compound & space group & system & experiment & theory & volume [Å^3/atom] \\
\hline
IrLaH$_{6}$ & R$\bar{3}$m, rhombohedral & - & - & r2SCAN+D3(BJ) & 9.2 \\
AlKSeTe & I2$_{1}$2$_{1}$2$_{1}$, orthorhombic & - & - & PET-MAD-S 1.6 (machine-learned potential) & 32.8 \\
K$_{5}$NCl$_{2}$ & R$\bar{3}$m, rhombohedral & - & - & optB88-vdW & 29.6 \\
SbScO$_{3}$ & R3m, rhombohedral & - & - & LDA & 14.0 \\
Mg$_{2}$AuHf & F$\bar{4}$3m, cubic & - & - & LDA & 18.2 \\
Sc$_{3}$Ge & Pm$\bar{3}$m, cubic & - & - & LDA & 18.9 \\
PtFeCaSi$_{2}$ & I$\bar{4}$m2, tetragonal & - & - & HSE12 & 16.0 \\
SnGe$_{3}$O$_{4}$ & R3, rhombohedral & - & - & rMS-RPBEl & 16.2 \\
Cu$_{6}$AsN & Fm$\bar{3}$m, cubic & - & - & AM05 & 17.8 \\
Ag$_{4}$PtPd$_{4}$ & I4/mmm, tetragonal & under uniaxial strain of +2% in the [001] direction & - & TM & 15.6 \\
Pd2Cu2InSn & I4mm & - & - & MACE-MPA-0 (machine-learned potential) & 17.1 \\
RbCl & R3m & - & RbCl (Fm-3m): volume 35.60 Å³/atom (diffraction) & PBEsol & 35.0 \\
LiCsTeCl$_{6}$ & P312, trigonal & - & - & r2SCAN & 33.6 \\
SbRh$_{3}$ & Pm$\bar{3}$m, cubic & - & - & sX-LDA & 14.4 \\
Sr$_{4}$Sb$_{2}$O & I4mm, tetragonal & -1.2% equibiaxial strain in (001) & - & TM & 29.8 \\
ZrGa2Al3 & P-4m2 & - & - & HSE06 & 18.2 \\